DFT results

According to DFT-PBEsol, Zr2WVO8 in Cmmm (-1.5% biaxial strain in the (001) plane) has a cell volume per atom of 12 Å^3/atom.
According to DFT (LDA), Pb₂HgSn₂Te₅ in P4mm (1 GPa) has a cell volume per atom of 29 Å^3/atom.
At the DFT-PBEsol level, Cr₃GaO in Pm-3m shows a cell volume per atom of 11 Å^3/atom.
According to DFT-PBEsol, Cd₄Si₃GeN₈ in P1 has a cell volume per atom of 12 Å^3/atom.
According to DFT-PBEsol, PbSnS₂ in Pmm2 has a cell volume per atom of 25 Å^3/atom.
According to DFT (LDA), PbCdSSe in Amm2 has a cell volume per atom of 23 Å^3/atom.
According to PET-OMat-S (machine-learned potential), BaMnSTe in Pmm2 has a cell volume per atom of 30 Å^3/atom.
According to DFT-PBE, MoWSb2 in P-3m1 has a cell volume per atom of 22 Å^3/atom.
At the MACE-MPA-0+D3(BJ) (machine-learned potential) level, In₂Hf₂O₇ in C2/m shows a cell volume per atom of 15 Å^3/atom.
At the PBEsol+D3(BJ) level, InGaN₂ in P4/mmm (20 GPa) shows a cell volume per atom of 10 Å^3/atom.
According to WC, rocksalt ZnTe in Fm-3m has a cell volume per atom of 23 Å^3/atom. Experimentally, ZnTe (F-43m) has a volume of 28.08 Å³/atom (diffraction).
At the DFT-PBE level, CaPdCoAs₂ in P-4m2 shows a cell volume per atom of 18 Å^3/atom.
According to DFT-PBEsol, GaAl₃O₆ in R3 (uniaxial strain ε = +3% along [0001]) has a cell volume per atom of 9 Å^3/atom.
According to DFT-PBE, beta-tin Si has a cell volume per atom of 15 Å^3/atom. In experiments on Si (Fd-3m), the volume is 20.02 Å³/atom (300 K, diffraction).
According to MACE-MPA-0 (machine-learned potential), Ba₃FeN₃ in P6₃/m has a cell volume per atom of 23 Å^3/atom.
According to DFT-PBE, VNbO₄ in Pbcn has a cell volume per atom of 11 Å^3/atom.
According to DFT-r2SCAN, C₃Si in R3m has a cell volume per atom of 8 Å^3/atom.
According to DFT-PBEsol, Ge₅SSe₂Te₂ in Cm has a cell volume per atom of 23 Å^3/atom.
At the DFT-PBEsol level, SiSn in Cc shows a cell volume per atom of 26 Å^3/atom.
At the GFN1-xTB (tight binding) level, SiC in P6₃mc ((0001)-plane biaxial strain: +0.8%) shows a cell volume per atom of 11 Å^3/atom. Experimentally, unstrained SiC (R3m) has a volume of 10.33 Å³/atom (diffraction).
According to MEAM (force field), Fe in I4/mmm ((110)-plane biaxial strain: -2.4%) has a cell volume per atom of 12 Å^3/atom. In the lab, unstrained Fe (Im-3m) shows a volume of 11.78 Å³/atom (298 K, diffraction).
According to vdW-DF2, AlB₃N₄ in C2/m has a cell volume per atom of 11 Å^3/atom.
According to DFT-PBEsol, zinc-blende GaSb in F-43m has a cell volume per atom of 29 Å^3/atom.
According to DFT-PBE, B₃PAsSb in P3m1 has a cell volume per atom of 15 Å^3/atom.